Computed values

Compound	Symmetry	Case	experiment	Theory	Remark	Result
W2Ti4C5Si	P3m1	-	-	PBEsol	without LO-TO splitting	highest zone-center phonon frequency 714 cm-1
Sn3S4Se2	P3m1	-	-	SOGGA11	doubtful: it includes the strain energy of another functional's geometry	formation energy -0.4 eV/atom
Y3Rh2In intermetallic	P4/mmm	-	-	PET-OMAD-S (machine-learned potential)	-	shear modulus (Hill average) 30.93 GPa; Young's modulus (Hill average) 82.60 GPa; elastic constant C11 120.9 GPa; elastic constant C12 58.95 GPa; elastic constant C13 71.00 GPa; elastic constant C33 107.6 GPa
Fe5Ni intermetallic	P4/mmm	-	-	HSE06	not the ground state	net magnetic moment 2.6 μB/atom
corundum-type V2O3	R-3c	-	ordered moment = 1.2 μB (for V)	OFR2	-	density of states within about 0.4 eV of the Fermi level 0.614 states/eV per atom; spin polarisation near the Fermi level 84.64 %; largest spin moment on one atom 1.870 μB
ordered LuNiGe0.5Si0.5	P-6m2	-	-	revTPSS	doubtful: it includes the strain energy of another functional's geometry	formation energy -0.9 eV/atom
TiCuAl3 intermetallic	I4mm	-	-	HSE06	-	formation energy -0.2 eV/atom
Ti4MoWC4	Pm	-0.75% biaxial strain in the (001) plane	-	PBEsol	-	density of states within about 0.2 eV of the Fermi level 0.348 states/eV per atom; energy relative to the unstrained cell 1.901 meV/atom; mean in-plane stress, positive in tension -3.743 GPa
Mo2WAl intermetallic	Fm-3m	-	-	r²SCAN-L	-	volume 16 Å³/atom
Lu5TlWO12	P1	-	-	PBEsol	doubtful	hole mass (harmonic mean over directions) 1.523 m_e
Hf4InPC2	P-6m2	-	-	r²SCAN	without LO-TO splitting	highest zone-center phonon frequency 553 cm-1
ordered MgSe0.5Te0.5	P3m1	-	-	PET-MAD-S 1.6+D3(BJ) (machine-learned potential)	-	volume 29 Å³/atom
ordered Mg0.6Zn0.4Te	I-4m2	-	-	PBEsol	-	volume 31 Å³/atom
zinc-blende Si0.5Ge0.5	-	+1.5% shear strain between [001] and [110]	-	HSE06	-	calculated smallest direct gap 2.508 eV
LaY2InN (lanthanum yttrium indium nitride)	P4/mmm	-	-	LDA	doubtful: the cell and its end members may not have kept one structure	energy of mixing from La3InN and Y3InN in the Pm-3m structure 45.76 meV/atom
RbK4AuAs2 (rubidium potassium gold arsenide)	R-3m	-	-	PBEsol	-	bulk modulus 20 GPa
CuAl3P2Te2	P-4m2	-	-	MS2	-	volume 23 Å³/atom
Cu3Sn intermetallic	P63/mmc	-	-	HISS	-	lowest optical phonon at the zone centre (negative if imaginary) 90.38 cm⁻¹
ZrTi2Se6 (zirconium titanium selenide)	R-3	+1.5% biaxial strain in the (0001) plane	-	MS-B86bl	doubtful: the gap is so narrow that the bands may be crossed or inverted	calculated band gap 0.1 eV
Au	Fm-3m	+1.5% biaxial strain in the (111) plane	-	r²SCAN+rVV10	-	resistivity times mean free path, ρλ (in the basal plane) 8.555 10⁻¹⁶ Ω m²; resistivity times mean free path, ρλ (along c) 8.433 10⁻¹⁶ Ω m²; mean in-plane stress, positive in tension 1.420 GPa
ilmenite CdSnO3	R-3	+1.5% uniaxial strain along [11-20]	-	r²SCAN	-	static dielectric constant 12
Zr2AgAs4 (zirconium silver arsenide)	P-4m2	-	-	PET-OMat-S (machine-learned potential)	-	elastic constant C44 36.92 GPa; Poisson's ratio (Hill average) 0.305; longitudinal speed of sound in a polycrystal 4.576 km/s; transverse speed of sound in a polycrystal 2.425 km/s; elastic Debye temperature 296.6 K
barium nitride hydride	P-3m1	-	Ba2NH (R-3m): volume = 23.97 Å³/atom (293 K, diffraction)	HSE06	-	volume 23 Å³/atom
RbKSb2S4	C2	-0.8% biaxial strain in the (001) plane	-	r²SCAN	-	volume 31 Å³/atom
Al4RhNi intermetallic	I422	-	-	PBEsol	-	bulk modulus 110 GPa
CsLiSnBr4Cl2	C2	-1% biaxial strain in the (001) plane	-	HSE06	without LO-TO splitting	highest zone-center phonon frequency 294 cm-1
barium pernitride	C2/c	on the lattice of RaN2	-	r²SCAN-L	-	density of states within about 0.2 eV of the Fermi level 0.558 states/eV per atom
ZrNbMo4 intermetallic	P-3m1	-	-	PET-OMat-S (machine-learned potential)	-	formation energy 0.0 eV/atom
CaCo2O6 (calcium cobalt oxide)	P-31m	+2.25% uniaxial strain along [11-20]	-	r²SCAN	doubtful: the cells may differ in a second way, such as a distortion that only some of them made, so their differences needn't come from the stated change	mean distance to the nearest neighbour 1.869 Å; shortest distance from Co to its first shell of neighbours 1.804 Å; longest distance from Co to its first shell of neighbours 1.847 Å
2H-tungsten ditelluride	-	+2% uniaxial strain along [0001], other dimensions held	-	rev-vdW-DF2	-	energy relative to the unstrained cell 1.238 meV/atom; uniaxial stress, positive in tension 0.781 GPa
BiSb3SeTe5	Cm	-	-	r²SCAN+D3(BJ)	doubtful: the gap is so narrow that the bands may be inverted	hole mass (harmonic mean over directions) 0.121 m_e
PoTeSe4	P2/m	-	-	rVV10	without LO-TO splitting	highest zone-center phonon frequency 195 cm-1